DFT results

[DFT-r2SCAN] Hf2O6Ti (space group P-3m1, no. 164): cell volume per atom = 10 Å^3/atom
[PET-MAD-S 1.6 (machine-learned potential)] titanium carbide (space group P3m1, no. 156): cell volume per atom = 11 Å^3/atom; vs measured: TiC (Fm-3m): volume 10.13 Å³/atom (diffraction)
[DFT-r2SCAN] Li2PtIn (space group F-43m): cell volume per atom = 16 Å^3/atom
[DFT-PBEsol] rock-salt mercury telluride: cell volume per atom = 26 Å^3/atom; vs measured: HgTe (F-43m): volume 34.01 Å³/atom (diffraction)
[DFT-PBEsol] Ba3SrNb2O9 (space group P63/mmc): cell volume per atom = 16 Å^3/atom; vs measured: volume 16.33 Å³/atom (diffraction)
[Stillinger-Weber (force field)] Cd7Se2Te5 (space group R3m, no. 160): cell volume per atom = 32 Å^3/atom
[MACE-MPA-0 (machine-learned potential)] Mg3O8Zn5 (space group Pm, no. 6): cell volume per atom = 12 Å^3/atom
[DFT-PBE] C8Nb3Ta5 (space group R3m, no. 160): cell volume per atom = 11 Å^3/atom
[DFT (LDA)] orthorhombic nickel germanide (space group Pnma, no. 62): cell volume per atom = 13 Å^3/atom; vs measured: volume 13.40 Å³/atom (diffraction)
[DFT-PBEsol] Co3Nb2Ru3 (space group P-4m2, no. 115), under uniaxial strain of +1% in the [100] direction: cell volume per atom = 13 Å^3/atom
[DFT-PBEsol] Br6Cs3Y (space group Fm-3m, no. 225), pressurized to 1.5 GPa: cell volume per atom = 41 Å^3/atom
[r2SCAN+D3(BJ)] MoSe4W (space group P-6m2, no. 187): cell volume per atom = 21 Å^3/atom
[GFN1-xTB (tight binding)] Cu7Zn (space group P2/m, no. 10), biaxially strained by +0.8% in the (001) plane: cell volume per atom = 15 Å^3/atom
[DFT-PBEsol] Zr5CuSn3 (space group P63/mcm), -2% uniaxial strain along [11-20]: cell volume per atom = 20 Å^3/atom
[DFT-PBEsol] Cd5ZnS5Se (space group P3m1): cell volume per atom = 24 Å^3/atom
[DFT (LDA)] AlGaN3Sc (space group Imm2, no. 44): cell volume per atom = 9 Å^3/atom